First-principles data

- perovskite gadolinium scandate: revPBE+D3 (remark: in its own antiferromagnetic order) net magnetic moment μ 0.00 μ_B/atom
- fcc iridium (Fm$\bar{3}$m): r2SCAN0 net magnetic moment μ 0.00 μ_B/atom
- KEuGeS$_4$ (P2$_1$): vdW-DF3-opt2 net magnetic moment μ 0.88 μ_B/atom
- CoTiO3 (R-3): vdW-DF2 (remark: in its own antiferromagnetic order) net magnetic moment μ 0.00 μ_B/atom
- TiOBr (titanium oxybromide) (Pmmn): PBE+D3 net magnetic moment μ 0.00 μ_B/atom
- L12 CrPt$_3$: rev-vdW-DF2 net magnetic moment μ 0.67 μ_B/atom; vs lab value: saturation moment per atom = 0.545 μB (Cu3Au type, 0 K, ordered state)
- haydeeite (Cu$_3$Mg(OH)$_6$Cl$_2$): revPBE+D3 (remark: in its own antiferromagnetic order) net magnetic moment μ 0.00 μ_B/atom
- A15 niobium-germanium: HSEsol net magnetic moment μ 0.18 μ_B/atom
- Ni$_3$(BO$_3$)$_2$ (nickel orthoborate) (Pnnm): HSE06+D3 (remark: D3 may have made this false; in its own antiferromagnetic order) net magnetic moment μ 0.00 μ_B/atom
- columbite cobalt niobate: DFT-r2SCAN net magnetic moment μ 0.33 μ_B/atom
- Ni$_2$Mo$_3$O$_8$ (P6$_3$mc): revTPSS net magnetic moment μ 0.31 μ_B/atom
- LiEuPSe$_4$ (Ama2): BLYP (remark: it relaxed far from the starting structure; in its own antiferromagnetic order) net magnetic moment μ 0.00 μ_B/atom
- garnet-type Co$_3$Al$_2$Si$_3$O$_{12}$: rev-vdW-DF2 (remark: in its own antiferromagnetic order) net magnetic moment μ 0.00 μ_B/atom
- δ-vanadium mononitride: vdW-DF3-opt2 net magnetic moment μ 0.00 μ_B/atom
- TmNi2B2C (thulium nickel borocarbide) (I4/mmm, no. 139): r2SCANh (remark: 4f moments left out) net magnetic moment μ 0.06 μ_B/atom
- α-titanium silicocarbide: DFT-r2SCAN net magnetic moment μ 0.00 μ_B/atom
- LiNiPO$_4$ (lithium nickel phosphate) (Pnma): r2SCAN+D4 (remark: in its own antiferromagnetic order) net magnetic moment μ 0.00 μ_B/atom
- GdB$_6$ (gadolinium hexaboride) (Pm$\bar{3}$m): RPBE (remark: in its own antiferromagnetic order) net magnetic moment μ 0.00 μ_B/atom
- CeRhAs (Pnma): HSEsol net magnetic moment μ 0.00 μ_B/atom
- Tb$_3$Fe$_5$O$_{12}$ (terbium iron garnet) (Ia$\bar{3}$d): LAK (remark: 4f moments left out) net magnetic moment μ 0.25 μ_B/atom; vs lab value: saturation moment per atom = 0.91 μB (garnet, saturation moment at 0 K)
- NaYbS$_2$ (R$\bar{3}$m): MS2 (remark: in its own antiferromagnetic order) net magnetic moment μ 0.00 μ_B/atom; vs lab value: saturation moment per atom = 0.4 μB (in a saturating field, in the basal plane, high-field magnetization)
- Ti$_2$AlC MAX phase: rev-vdW-DF2 net magnetic moment μ 0.00 μ_B/atom
- berthierite (FeSb2S4) (Pnma): DFT-PBE net magnetic moment μ 0.00 μ_B/atom
- Th$_2$S$_3$ (thorium sesquisulfide) (Pnma): SCAN net magnetic moment μ 0.00 μ_B/atom
- MnNi (P4/mmm): revPBE (remark: in its own antiferromagnetic order) net magnetic moment μ 0.00 μ_B/atom
- Ba$_2$BiFeS$_5$ (Pnma): HSE06+D3 (remark: in its own antiferromagnetic order) net magnetic moment μ 0.00 μ_B/atom
- NaYbP$_2$S$_6$ (P$\bar{1}$): DFT (LDA) net magnetic moment μ 0.09 μ_B/atom
- rhombohedral BFO (R3c): BLYP (remark: in its own antiferromagnetic order) net magnetic moment μ 0.00 μ_B/atom; vs lab value: BiFeO3 (perovskite): saturation moment per atom = 0.01 μB (in a saturating field, 5 K, weak ferromagnetism of canted antiferromagnet, epitaxial film, SQUID magnetometry)
- MgZn2-type GdRu$_2$: AM05 net magnetic moment μ 2.28 μ_B/atom; vs lab value: saturation moment per atom = 2.12 μB (C14)
- C40 TaSi2 (P6422): DFT-HSE06 net magnetic moment μ 0.08 μ_B/atom
- GdFeO3 (Pnma): DFT-PBE (remark: in its own antiferromagnetic order) net magnetic moment μ 0.00 μ_B/atom; vs lab value: saturation moment per atom = 0.0098 μB (orthoferrite, in a saturating field, weak ferromagnetic moment of canted antiferromagnet)
- hexagonal Ce$_3$Al: rev-vdW-DF2 net magnetic moment μ 0.44 μ_B/atom